pyrite-type PtAs$_2$ was studied in vdW-DF2, where its bulk elastic modulus equals 93 GPa. In experiments on it, the bulk modulus is 224 GPa (cubic pyrite, powder, synchrotron X-ray diffraction in diamond anvil cell).
Within PBE+D3, A15 Ti$_3$Ir [No. 223] is found to have a speed of sound for longitudinal waves of 4.74 km/s, a transverse sound velocity v$_t$ of 1.44 km/s and a Debye temp. of 197 K. Measurements on it find a Debye temperature of 239 K (polycrystal, calorimetric, T³ term of the low-temperature heat capacity).
rocksalt LaP (based on the r2SCAN crystal structure) was studied in LC-ωPBE, where its calculated E$_{gap}$ equals 4.04 eV.
Within vdW-DF2, Sc$_2$Co [No. 140] is found to have a lattice parameter a of 6.344 Å and a c lattice constant of 5.760 Å. When it is measured, a = 6.375, c = 5.616 Å (CuAl2 type).
Bi$_2$Mo$_3$O$_{12}$ [No. 14] was studied in SCAN, where its volume per atom equals 14.0 Å³ per atom. As measured, Bi2Mo3O12 (P21/c) has a volume of 14.13 Å³/atom (296 K, diffraction).
Within BEEF-vdW, cubic BaF$_2$ is found to have a volume per atom of 21.0 Å³ per atom. As measured, BaF2 (Fm-3m) has a volume of 19.86 Å³/atom (diffraction).
Within G₀W₀@r2SCAN, α-Bi$_2$O$_3$ (based on the r2SCAN crystal structure) is found to have a calculated E$_{gap}$ of 3.58 eV. As measured, it has a band gap of 2.8 eV (approximate).
Within r2SCAN+rVV10, B2 ZrCo [Pm-3m] is found to have a volume per atom of 16.4 Å³ per atom. In the lab, ZrCo (Pm-3m) shows a volume of 16.29 Å³/atom (diffraction).
Within optB88-vdW, spinel CdCr2O4 [Fd-3m] is found to have a volume per atom of 11.5 Å³ per atom. In experiments on it, the volume is 11.34 Å³/atom (diffraction).
Within vdW-DF2, spinel MnCr$_2$S$_4$ is found to have a magnetic moment of 0.14 Bohr magnetons per atom. In experiments on MnCr2S4 (Fd-3m), the saturation moment per atom is 0.1857 μB (powder, 4.2 K, magnetisation).
tetragonal CsO$_2$ [No. 139] was studied in revTPSS (remark: in its own antiferromagnetic order), where its magnetic moment equals 0.00 Bohr magnetons per atom.
NaCl-type NdN was studied in r2SCAN+rVV10, where its volume per atom equals 17.0 Å³ per atom. As measured, it has a volume of 16.90 Å³/atom (diffraction).